{"compound": "Pb₁₂CuNi₂Gd₃", "space_group": "P6̄2m", "method": "PBE+U", "magnetic moment per atom [μ_B/atom]": 0.41}
{"compound": "CdI2-type platinum diselenide", "method": "PBE+D3(BJ)", "out-of-plane (c-axis) ρλ product [10⁻¹⁶ Ω m²]": 31.66}
{"compound": "RbMgInP2", "space_group": "P-4m2", "method": "PET-MAD-S 1.6 (machine-learned potential)", "G_Hill [GPa]": 11.35, "E_VRH [GPa]": 30.15, "C11 [GPa]": 65.80, "C12 [GPa]": 12.67, "C13 [GPa]": 14.20, "C33 [GPa]": 50.90}
{"compound": "SC16 aluminum arsenide", "method": "AM05", "remark": "without LO-TO splitting", "top zone-centre optical mode [cm⁻¹]": 349, "expt.": "AlAs (zinc blende, F-43m): highest zone-centre phonon 363 cm⁻¹ (Raman)"}